First-principles data

formula, symmetry, system, expt., method, remark, result
ScTa5, P-62m, under 1 GPa pressure, -, optB88-vdW, -, volume 19.0 Å³ per atom
ScYSe3, P21/m, on the lattice of ScBiSe3, -, PBEsol, -, mean distance to the nearest neighbour 2.695 Å; mean distance from the Y site to its 6 nearest neighbours 2.879 Å
Br2I2Li2Zn, P1, +1% strain applied along the [010] axis, -, HSE06+BSE, -, binding energy of the lowest direct exciton 0.662 eV; energy of the lowest bright exciton 3.884 eV; refractive index at 589 nm with excitons 2.051
Hf5Os4Co, P4/mmm, +3% biaxial strain in the (001) plane, -, SevenNet-l3i5 (machine-learned potential), -, volume 17.4 Å³ per atom
C3H3IN2O3, P21/m, at 3 GPa, -, rVV10, without LO-TO splitting, top optical phonon 3140 cm⁻¹
LaNiO3, Imma, -, "LaNiO3 (R-3c): band gap 0 eV (a metal, no gap)", HSEsol, -, calculated band gap 0.00 eV
CdNdRh2, Pmma, -, -, PBEsol+SOC, -, density of states within about 0.2 eV of the Fermi level 0.948 states/eV per atom
Fe8MnNi3, Pmmm, under 5 GPa pressure, -, PBEsol, -, volume 10.9 Å³ per atom
In5GaP3As3, Cm, -, -, MACE-MPA-0 (machine-learned potential), -, volume 27.1 Å³ per atom
SiY2Zn, P4/mmm, -, -, rVV10+U, -, mean Fermi velocity 3.767 10⁵ m/s
C12H12CrO6, R3, -, -, rVV10, -, lowest optical phonon at the zone centre (negative if imaginary) 73.76 cm⁻¹
BiIrO6Sr2, P-1, -, -, PBEsol, not the ground state, volume 14.1 Å³ per atom
S6Se4Sn3V2, P3m1, +1% strain applied along the [11-20] axis, -, r²SCAN+D3(BJ), -, net moment 0.14 μB per atom
C10H8As3O6Ta, C2, -, -, r²SCAN+D3(BJ)-ATM, doubtful, hole mass (harmonic mean over directions) 5.300 m_e
ordered Ga0.625Al0.375Se0.625S0.375, P3m1, -, -, SevenNet-l3i5+D3(BJ) (machine-learned potential), -, volume 23.4 Å³ per atom
CdO7Si2Ti, C2, with the lattice vectors of CdZrSi2O7, -, v2-sregTM, -, median energy of the optical transitions 7.170 eV
CClN, I4mm, -, "CClN (Pmmn): highest zone-centre phonon 2210 cm⁻¹ (polycrystal, 78 K, Raman)", r²SCAN+D3(BJ), without LO-TO splitting, top optical phonon 2253 cm⁻¹
Al2Ga3N3As2, C2, -1.5% biaxial strain in the (001) plane, -, HSE12, -, calculated smallest direct gap 2.527 eV
ordered Rb0.5K0.5PbP, P3m1, -, -, r²SCAN+SOC, -, hole mass (harmonic mean over directions) 0.366 m_e
SiS2, Pa-3, -, -, rev-vdW-DF2, -, energy relative to the I4/mcm structure 405.8 meV/atom
Pb2S8TiV, P-3m1, -, -, r²SCAN+D3(BJ), -, net moment 0.08 μB per atom
corundum-type indium sesquioxide, R-3c, -, "In2O3 (Ia-3): electronic permittivity 4.5, refractive index 1.95 (at 1250 nm)", PBEsol, doubtful, mean electronic relative permittivity 5.104; long-wavelength refractive index (mean over directions) 2.259
Sr2FeO3H, Immm, -, -, r²SCAN+rVV10, -, density of states within about 0.2 eV of the Fermi level 0.186 states/eV per atom; spin polarisation near the Fermi level 23.00 %; largest spin moment on one atom 3.488 μB
W2VS4Te2, P3m1, -, -, rev-vdW-DF2, -, volume 20.5 Å³ per atom